First-principles data

yellow-phase CsSnI3 (Pnma), on the r2SCAN+rVV10 structure | an optimally tuned hybrid with spin-orbit coupling | computed minimum direct energy gap: 3.39 eV
Pb3B3O10N (Pnma), single point on the r2SCAN geometry | G0W0@r2SCAN | computed minimum direct energy gap: 5.86 eV
orpiment (As2S3) (P21/c), on the r2SCAN+rVV10 structure | LAK | computed minimum direct energy gap: 2.59 eV [lab value: As2S3 (phase not stated): smallest direct gap 2.9 eV (single crystal, 10 K, strong direct-transition edge, optical absorption)]
CsGdHgSe3 (Cmcm), on the r2SCAN+rVV10 structure | HSE06 | computed minimum direct energy gap: 2.35 eV [lab value: band gap 2.53 eV (orthorhombic, single crystal, (001) face)]
Ba2YInTe5 (Cmc21) | BEEF-vdW | computed minimum direct energy gap: 0.76 eV [lab value: band gap 1.36 eV (powder, diffuse reflectance)]
orthorhombic iodine (Cmce), lattice parameters and atomic positions from r2SCAN+rVV10 | r2SCANh | computed minimum direct energy gap: 1.91 eV [lab value: band gap 1.25 eV]
chalcopyrite AgGaSe2 (I-42d), on the r2SCAN structure | GLLB-SC | computed minimum direct energy gap: 1.12 eV [lab value: band gap 1.81 eV (298 K, direct)]
sanmartinite (zinc tungstate), single point on the r2SCAN geometry | G0W0@r2SCAN | computed minimum direct energy gap: 4.67 eV
fluorite zirconia | HSE06 | computed minimum direct energy gap: 5.42 eV [lab value: ZrO2 (monoclinic, P21/c): smallest direct gap 5.3 eV (electron energy loss spectroscopy)]
calcium oxide | PBE | computed minimum direct energy gap: 4.03 eV [lab value: smallest direct gap 6.88 eV (NaCl type, single crystal, 2 K, direct gap at X point)]
boron carbide (Cm), single point on the r2SCAN geometry | evGW0 | computed minimum direct energy gap: 4.47 eV [lab value: B4C (R-3m): band gap 2.09 eV (optical measurements)]
1T-tin disulfide | BEEF-vdW | computed minimum direct energy gap: 1.87 eV [lab value: smallest direct gap 2.88 eV (CdI2 type, single crystal, forbidden direct transitions, optical absorption)]
Bi2Ba3TeO9 (P-3c1) | r2SCAN0 | computed minimum direct energy gap: 4.21 eV
CsCl-type cesium iodide (Pm-3m) | HSE06, corrected for spin-orbit coupling | computed minimum direct energy gap: 4.46 eV [lab value: band gap 6.2 eV]
KZn4B3O9 (P2/c), single point on the r2SCAN geometry | DD-RSH-CAM with spin-orbit coupling | computed minimum direct energy gap: 7.36 eV
Mn2CaO4 marokite | r2SCANh | computed minimum direct energy gap: 3.13 eV
aluminum antimonide, lattice parameters and atomic positions from r2SCAN+rVV10 | QSGW with the vertex | computed minimum direct energy gap: 2.53 eV [lab value: smallest direct gap 2.3 eV (zincblende, 0 K, at zone centre)]
β-BiKSe2 | RPBE | computed minimum direct energy gap: 1.53 eV [lab value: BiKSe2 (alloy, Fm-3m): band gap 0.84 eV (diffuse reflectance)]
α-TeO2 (P41212), on the r2SCAN structure | DD-r2SCANH with spin-orbit coupling | computed minimum direct energy gap: 4.76 eV [lab value: smallest direct gap 3.79 eV (alpha-TeO2 (paratellurite), powder, diffuse reflectance spectroscopy)]
iodargyrite (silver iodide) | HSE06 | computed minimum direct energy gap: 2.54 eV [lab value: band gap 2.8 eV (wurtzite, 300 K)]
cubic titanium tetrabromide | r2SCAN | computed minimum direct energy gap: 3.07 eV
chalcopyrite CdSiAs2 (I-42d) | HSE06+D3 | computed minimum direct energy gap: 1.69 eV [lab value: band gap 1.55 eV]
CdSb (Pbca), on the r2SCAN+rVV10 structure | HSE06 with spin-orbit coupling | computed minimum direct energy gap: 0.78 eV
K2Mn(SO4)2·2H2O (P-1) | PBE | computed minimum direct energy gap: 2.69 eV
B20 osmium monosilicide, single point on the r2SCAN geometry | G0W0@HSE06 | computed minimum direct energy gap: 0.98 eV [lab value: band gap 0.34 eV (cubic)]
foordite tin niobate, single point on the r2SCAN geometry | r2SCANh | computed minimum direct energy gap: 2.61 eV
Al3Na5F14 (P4/mnc) | HSE06 | computed minimum direct energy gap: 8.99 eV
Cu3KS2 (C2/m), single point on the r2SCAN geometry | HLE17 | computed minimum direct energy gap: 1.28 eV [lab value: band gap 1.46 eV (powder, UV-vis absorption)]
Ba2B6O13H4 (P21) | LAK | computed minimum direct energy gap: 5.83 eV
double perovskite Ba2MgWO6 (Fm-3m) | r2SCANh | computed minimum direct energy gap: 4.23 eV
Tl4PbTe3 (I4/mcm), on the r2SCAN+rVV10 structure | QSGW | computed minimum direct energy gap: 0.85 eV [lab value: band gap 0.19 eV (tetragonal, single crystal, ellipsometry / UV-vis diffuse reflectance)]
osmium tetroxide (C2/c) | r2SCAN | computed minimum direct energy gap: 3.79 eV